Simulation summary

GGA-PBEsol gives orthorhombic Pb₃SnS₂Se₂ (Pmm2, no. 25) a volume of 26.6 Å³/atom.

DFT-LDA gives tetragonal HfTiCoIn (P4mm, no. 99) a volume of 16.2 Å³/atom.

GGA-PBEsol predicts that tetragonal Pb₃GeSe₄ (I4/mmm, no. 139) has a volume of 26.8 Å³/atom.

r²SCAN gives trigonal Cd₈S₅Se₂Te (P3m1, no. 156) a volume of 27.4 Å³/atom.

GGA-PBEsol gives tetragonal Zr₅Ni₂Pd (P4̄m2, no. 115) a volume of 17.8 Å³/atom.

r²SCAN predicts that tetragonal RbKCdO₂ (I4mm, no. 107) ((001) in-plane biaxial strain of +1.5%) has a volume of 23.5 Å³/atom.

PET-MAD-S 1.6 (machine-learned potential) predicts that orthorhombic MoN (molybdenum mononitride) (Pnma, no. 62) (-2.4% [001] uniaxial strain) has a volume of 10.0 Å³/atom. In experiments on unstrained MoN (P63mc), the volume is 10.01 Å³/atom (diffraction).

r²SCAN predicts that orthorhombic Al₄N₂PSb (Amm2, no. 38) has a volume of 16.0 Å³/atom.

r²SCAN predicts that hexagonal SrCo₂Al₉ (P6/mmm, no. 191) has a volume of 17.3 Å³/atom.

GGA-PBEsol predicts that tetragonal TiNi₂Pt (P4/mmm, no. 123) has a volume of 12.5 Å³/atom.

DFT-LDA gives trigonal Y₂N₃ (P3̄m1, no. 164) a volume of 13.6 Å³/atom.

r²SCAN predicts that hexagonal TaCu₃Al₂ (P6₃/mmc, no. 194) has a volume of 13.6 Å³/atom.

HSE predicts that monoclinic Ba₄PtAu (C2/m, no. 12) has a volume of 48.8 Å³/atom.

PET-OMat-S (machine-learned potential) predicts that tetragonal CrFe₅Al₂ (I4/mmm, no. 139) has a volume of 11.4 Å³/atom.

GGA-PBEsol gives orthorhombic NbSi (Cmmm, no. 65) a volume of 15.4 Å³/atom.

rVV10 predicts that CBr3F3Ge (C2/m) has a volume of 23.7 Å³/atom.